SevenNet-l3i5+D3(BJ) (machine-learned potential) gives HfMoO5 (space group Pmn21) (-1.2% uniaxial strain along [010]) an energy relative to the unstrained structure of 1.488 meV per atom and an axial stress under uniaxial loading (tensile positive) of -2.703 GPa.
PBE+D3(BJ) predicts that SrH4O3 (space group Pmc21, No. 26) (-0.8% biaxial strain in the (100) plane) has a length of lattice vector a of 3.692 Å, a unit-cell parameter b of 6.081 Å, a unit cell dimension c of 6.576 Å, a ρ of 3.141 g cm⁻³, an average nearest-neighbour interatomic distance of 1.196 Å and a distance from hydrogen to the closest atom in its first coordination shell of 0.975 Å.
PET-OMat-S (machine-learned potential) predicts that platinum palladium nickel silicide (Pt2PdNiSi4) (space group Pm, No. 6) (-1.5% biaxial strain in the (010) plane) has an energy relative to the unstrained structure of 3.498 meV per atom and an average in-plane stress (σ_xx + σ_yy)/2 (tensile > 0) of -2.603 GPa.
In experiments on CdZn4S5 (alloy, F-43m), the band gap is 3.25 eV (film, 190 nm, optical absorption). PBE predicts that cadmium zinc sulfide (CdZn4S5) (space group R3m, No. 160) (-1.2% biaxial strain in the (10-10) plane) has a calculated band-gap energy of 1.75 eV.
PET-OMat-S (machine-learned potential) predicts that ZrNbGe2 (space group Immm) has a formation energy from the elements of -0.41 eV per atom.
r2SCAN gives yttrium aluminum oxide (YAlO3) (space group R32, No. 155) an electron effective mass m* of 0.54 m_0.
LDA gives SrRuO3 (space group P4/mbm) (remark: doubtful: it includes the strain energy of another functional's geometry) a formation energy from the elements of -2.19 eV per atom.
PBE+D3(BJ) gives titanium sulfide (TiS2) (space group P-3m1, No. 164) an average DOS within approximately ±0.2 eV of the Fermi level of 0.178 states/eV per atom, an average Fermi velocity of 3.330 10⁵ m/s, a modulus of rigidity (Hill average) of 35.33 GPa, a Young's modulus E in the Hill approximation of 84.23 GPa, an elastic tensor component C11 of 147.2 GPa and an elastic tensor component C12 of 28.47 GPa.
Experiment gives FePt (P4/mmm) a volume of 13.70 Å³/atom (diffraction). r2SCAN predicts that L10 FePt (space group P4/mmm) has a volume of 13.9 Å³/atom.
PBE+U predicts that sodium zinc vanadium oxide (Na2ZnV3O8) (space group R-3m, No. 166) has a length of lattice vector a of 6.056 Å and a unit cell dimension c of 15.74 Å.
PET-OMat-S (machine-learned potential) predicts that SnGe3 (space group P-3m1) (remark: without LO-TO splitting) has an ω_max(Γ) of 260 1/cm.
PBE gives hafnium zirconium molybdenum nitride (Hf2ZrMoN4) (space group P4mm, No. 99) a volume of 11.5 Å³/atom.
PW91 gives zirconium hafnium germanide (ZrHfGe2) (space group Pmmn, No. 59) (remark: doubtful: it includes the strain energy of another functional's geometry) a formation energy from the elements of -0.54 eV per atom.
As measured, HgTe (F-43m) has a formation enthalpy of -33.9 kJ/mol, or -0.176 eV/atom (298 K). PBEsol predicts that B1 HgTe has a formation energy from the elements of -0.06 eV per atom.
LDA gives TiNiGeSi (space group Pm, No. 6) (+3% uniaxial strain along [100], other dimensions held) a calculated band-gap energy of 0.00 eV.
In the lab, Ga2Ir (Cmcm) shows a volume of 15.32 Å³/atom (diffraction). LDA gives the Ga-Ir compound Ga2Ir (space group P4/mmm, No. 123) a volume of 16.9 Å³/atom.
PBE predicts that GaAlSbBi (space group P3m1) has a lowest optical phonon frequency at Γ (imaginary shown as negative) of 32.54 1/cm.
PET-OMat-S (machine-learned potential) predicts that Sn5SSe2Te2 (space group Imm2) (+1% biaxial strain in the (100) plane) has a volume of 30.0 Å³/atom.
PBEsol gives yttrium aluminum nitride (YAlN2) (space group P4/mmm, No. 123) (on the lattice of YScN2) a B_0 of 133 GPa.
HSE06@PBE gives Sn4S7Se (space group P3m1, No. 156) (+2.4% biaxial strain in the (0001) plane, other dimensions held) a calculated lowest direct band-gap energy E_dir of 1.721 eV.
SCAN gives rhombohedral Sb (+2.4% uniaxial strain along [0001], other dimensions held) (remark: doubtful: the k-mesh, or the interpolation on it, may be too coarse) an average DOS within approximately ±0.2 eV of the Fermi level of 0.071 states/eV per atom.
LDA predicts that a 2D sheet of niobium tungsten sulfide (NbWS4) has an average DOS within approximately ±0.2 eV of the Fermi level of 0.459 states/eV per atom.
PBE predicts that the Ta-Rh-Co compound TaRhCo2 (space group P4/mmm, No. 123) has an average DOS within approximately ±0.2 eV of the Fermi level of 0.806 states/eV per atom, an average Fermi velocity of 3.132 10⁵ m/s, a modulus of rigidity (Hill average) of 137.5 GPa, a Young's modulus E in the Hill approximation of 349.2 GPa, an elastic tensor component C11 of 385.8 GPa and an elastic tensor component C12 of 202.3 GPa.
LDA predicts that Ge2BiInS5 (space group P3m1, No. 156) has a volume of 20.8 Å³/atom.
PBE+U gives manganese iron oxide (MnFe2O3) (space group Cmmm, No. 65) a formation energy from the elements of -1.63 eV per atom.
MACE-MPA-0+D3(BJ) (machine-learned potential) predicts that Ga2TeSe (space group P-3m1, No. 164) (+1.5% uniaxial strain along [1-100]) has a lowest optical phonon frequency at Γ (imaginary shown as negative) of 22.22 1/cm.
PBE predicts that indium scandium nitride (InScN2) (space group I-42d, No. 122) (remark: doubtful: it includes the strain energy of another functional's geometry) has a formation energy from the elements of -0.74 eV per atom.
MEAM (force field) predicts that the Mn-Co-Ni compound MnCo2Ni (space group Pmma, No. 51) has a volume of 11.2 Å³/atom.
PET-OMAD-S+D3(BJ) (machine-learned potential) predicts that lithium sulfide (Li2S) (space group Fm-3m, No. 225) (on the lattice of Li2Se) has a longitudinal wave velocity of the polycrystalline aggregate of 6.202 km/s, a transverse acoustic velocity v_T in polycrystalline form of 4.019 km/s and a θ_D^el of 516.7 K.
MACE-MPA-0 (machine-learned potential) predicts that rubidium tantalum oxide (Rb3TaO8) (space group I-42m, No. 121) has a formation energy from the elements of -1.61 eV per atom.
PBE+D3(BJ) predicts that HfPtS2Se2 (space group C2/m, No. 12) has a volume of 21.1 Å³/atom.
PBEsol predicts that 2H-SiC (started as wurtzite) has an energy relative to the P63mc (form 1) phase of 3.38 meV per atom.